Simulation summary

## MnHfAs₂ [P3̄m1], Sb_As defect (next to 3 Hf and 3 Mn), on 1 of 16 sublattice sites
optPBE-vdW results
density of states within about 0.4 eV of the Fermi level: 0.457 states/eV per atom
spin polarisation near the Fermi level: -14.16 %
net spin moment of the cell: 29.66 μB
largest spin moment on one atom: 3.642 μB

## Rb₂ReBr₆ [Fm3̄m], neutral V_Re defect, supercell size: 36 atoms
DFT-r2SCAN results
remark: not the ground state
mean outward shift of the defect site's first shell of neighbours: 0.118 Å
largest shift of a host atom: 0.237 Å

## Rh₆PtGa [C2/m], neutral Ga_Pt defect, 32-site supercell, all Δμ = 0 relative to the elemental phases
DFT-HSE06 results
remark: doubtful: it includes the strain energy of another functional's geometry
formation energy: -1.92 eV

## Fe₂Co₃ [I4/mmm], neutral Co_Fe defect, Fe-rich limit, 25-atom supercell
SevenNet-0 (machine-learned potential) results
remark: doubtful: it relaxed to a cell whose proportions differ from the given one's by over 8%
formation energy: 0.51 eV

## La₅Y₃S₈ [R3̄m], neutral V_Y defect, supercell size: 32 atoms
DFT-HSE06 results
calculated gap between filled and empty levels: 0.000 eV

## Hf₂NbMoC₄ [R3m]
MACE-MPA-0 (machine-learned potential) results
formation energy: -0.63 eV per atom

## CuSnAsS₄ [Imma], neutral Sn_As defect, supercell size: 28 atoms
DFT-HSE06 results
calculated widest gap near the Fermi level: 0.521 eV
calculated gap between filled and empty levels: 0.000 eV

## cubic Laves phase YbFe2 [Fd-3m], neutral Yb vacancy, 24-atom cell, Yb-rich
LAK results
remark: doubtful: it includes the strain energy of another functional's geometry
formation energy: 0.94 eV

## Hf6Co4Si3Ge3 [Amm2]
DFT-PBEsol results
calculated band gap: 0.00 eV

## NbSe₅ [Cmcm]
BEEF-vdW results
remark: doubtful: it includes the strain energy of another functional's geometry
formation energy: -0.38 eV per atom

## MgAuZn₂ [I4/mmm], (100) surface plane, thickness t = 6.0 Å
DFT-r2SCAN results
work function: 4.18 eV

## Rh₃Ga₅ [P1̄], Ge_Ga defect (site 3 of 5), on 1 of 20 sublattice sites
DFT-r2SCAN results
substitution energy: 0.50 eV

## CuAgHgSnTe₄ [C2]
WC results
remark: doubtful: it includes the strain energy of another functional's geometry
energy of mixing from Cu2HgSnTe4 and Ag2HgSnTe4 in the I-42m structure: -2.040 meV/atom

## TaW₂Mo₅ [I4/mmm]
HISS results
density of states within about 0.4 eV of the Fermi level: 0.347 states/eV per atom

## HgBiAs [P3m1], (11-20) surface, 8.2 Å film
DFT-HSE06 results
remark: doubtful: this k-mesh is coarse for a metal
ionization energy: 4.66 eV

## hexagonal perovskite RbCoCl3 [P63/mmc], (11-20) surface, 13.8 Å film
DFT-r2SCAN results
magnetic moment: 0.60 μB per atom

## scheelite-type CaMoO₄, vanadium-on-Mo substitution, on 1 of 8 sublattice sites
r²SCANh results
calculated widest gap near the Fermi level: 3.733 eV
calculated gap between filled and empty levels: 0.565 eV
net spin moment of the cell: 1 μB
largest spin moment on one atom: 0.239 μB
observed: undoped CaMoO4 (tetragonal scheelite, I41/a): band gap 3.79 eV (powder, UV-vis diffuse reflectance)

## In3Al3PAs5 [P1]
DFT-HSE06 results
calculated widest gap near the Fermi level: 1.539 eV
calculated gap between filled and empty levels: 1.539 eV

## GaAl₃P₂As₂ [P3m1], (112̄0) surface plane, thickness t = 3.9 Å
DFT-HSE06 results
mean distance to the nearest neighbour: 2.332 Å
distance between the film's outermost nuclei: 2.514 Å
shortest distance between two atoms: 2.291 Å

## HfZrTaSe₆ [P3m1], P_Se defect (site 2 of 6), on 1 of 24 sublattice sites
rVV10 results
substitution energy: 1.56 eV

## In₄Al₄PAs₇ [R3m]
HISS results
calculated widest gap near the Fermi level: 1.661 eV
calculated gap between filled and empty levels: 1.661 eV

## Ti4Ni4Ge3Si5 [Pm], Mn substituting for Ni (site 1 of 4), 1 in 8
DFT-PBEsol results
substitution energy: 0.47 eV

## Mn2Ni3Ge [R-3m], Ga substituting for Ge, 1 in 4
DFT (LDA) results
density of states within about 0.4 eV of the Fermi level: 0.655 states/eV per atom
spin polarisation near the Fermi level: -24.71 %
net spin moment of the cell: 34.79 μB
largest spin moment on one atom: 3.909 μB

## Ba₂Sr₂N₂FBr [P2/m]
SevenNet-0+D3(BJ) (machine-learned potential) results
remark: doubtful: the cell and its end members may not have kept one structure
energy of mixing from Ba4N2FBr and Sr4N2FBr in the R-3m structure: 29.76 meV/atom